First-principles data

Within revPBE+D3, TiN is found to have a K0 of 304 GPa. As measured, TiN (Fm-3m) has a bulk modulus of 318 GPa (rock-salt). Within rVV10, post-perovskite CaIrO3 is found to have a theoretical bandgap energy of 0.0 eV. Measurements on CaIrO3 (Cmcm) find a band gap of 0.34 eV (post-perovskite, resistivity). Gd2O3 (space group Ia-3) was studied in r2SCAN0, where its lattice parameter along the a axis equals 10.785 Å. Measurements on Gd2O3 (Ia-3) find a = 10.813 Å. Within AM05, Reuss's bound, as under hydrostatic pressure, LiN3 (space group C2/m) is found to have a K0 of 24 GPa. When it is measured, the bulk modulus is 19.1 GPa (equation of state). Na2In2GeS6 (space group Cc) (on the r2SCAN+rVV10 structure) was studied in evGW0, where its theoretical Eg^dir equals 4.31 eV. Experimentally, Na2In2GeS6 (Cc) has a band gap of 3.17 eV (powder, 298 K, UV-vis diffuse reflectance). CoNb2O6 (space group Pbcn) was studied in HSEsol, where its theoretical Eg^dir equals 3.53 eV. NaCl was studied in r2SCAN-L, where its formation energy per atom equals -2.0 eV per atom. Experiment gives it a formation enthalpy of -411 kJ/mol, or -2.13 eV/atom (298 K, thermochemical table). CdCl2-type MnCl2 was studied in r2SCANh, where its lattice parameter along the a axis equals 3.701 Å and its unit-cell parameter c equals 18.227 Å. When it is measured, a = 3.686 Å (CdCl2 type). α-MnS was studied in r2SCANh, where its theoretical bandgap energy equals 2.8 eV. Within LDA, RbCuZrS3 (space group Cmcm) is found to have a mean atomic volume of 21 A^3/atom. Within SCAN, anosovite-type Ta3N5 is found to have a formation energy per atom of -1.2 eV per atom. Measurements on it find a formation enthalpy of -849.8 kJ/mol (powder, high-temperature oxide melt drop solution calorimetry). CdIn2S4 (space group Fd-3m) was studied in r2SCAN+D4, where its mean atomic volume equals 23 A^3/atom. Experiment gives it a volume of 22.48 Å³/atom (diffraction). tetragonal TlSe (space group I4/mcm) was studied in HSE06, where its lattice parameter along the a axis equals 8.182 Å and its unit-cell parameter c equals 7.072 Å. In the lab, TlSe (I4/mcm) shows a = 8.036, c = 7.014 Å (TlSe type (tI16)). cyanospinel K2Hg(CN)4 was studied in HSE06, where its elastic stiffness constant C33 equals 22.1 GPa, its elastic stiffness constant C44 equals 3.0 GPa and its elastic stiffness constant C66 equals 3.0 GPa. Within HISS, SnGeS3 (space group P21/c) (at the r2SCAN+rVV10 geometry) is found to have a theoretical bandgap energy of 2.5 eV. Measurements on it find a band gap of 2.23 eV. L12 ZrRh3 was studied in revPBE, where its lattice parameter along the a axis equals 3.973 Å. Measurements on it find a = 3.887 Å (Cu3Au-type, rhodium-rich limit of homogeneity range). chalcopyrite CdSnP2 (space group I-42d) was studied in SCAN, where its longitudinal sound speed cl equals 4.76 km s⁻¹, its transverse speed of sound equals 2.59 km s⁻¹ and its θ_Debye equals 290 K. Experimentally, it has a Debye temperature of 264 K (chalcopyrite). Within PBE, α-NiS is found to have a K0 of 137 GPa. In experiments on NiS (P63/mmc), the bulk modulus is 156 GPa (NiAs type, diamond-anvil powder XRD). Within RPBE, cubic BaF2 is found to have a highest zone-centre mode frequency (LO/TO splitting included) of 308 cm^-1 and an ωLO(q → 0) of 308 cm^-1. When BaF2 (Fm-3m) is measured, the zone-centre LO phonon is 338 cm⁻¹ (fluorite, F1u mode, infrared). Sr(NO3)2 (space group Pa-3) was studied in r2SCAN+D4, where its lattice parameter along the a axis equals 7.732 Å. When Sr(NO3)2 (Pa-3) is measured, a = 7.78 Å (293 K). Ba2SmInSe5 (space group Cmc21) was studied in optB88-vdW (remark: 4f levels left out), where its theoretical bandgap energy equals 1.0 eV. α-Ti3AlC2 was studied in optB86b-vdW, where its mean atomic volume equals 13 A^3/atom. GdIn3 (space group Pm-3m) was studied in LAK, where its lattice parameter along the a axis equals 4.737 Å. Measurements on it find a = 4.61 Å (AuCu3 type, X-ray diffraction). arcanite (K2SO4) was studied in revPBE (remark: the highest polar mode's), where its zone-centre transverse optical phonon frequency equals 1080 cm^-1.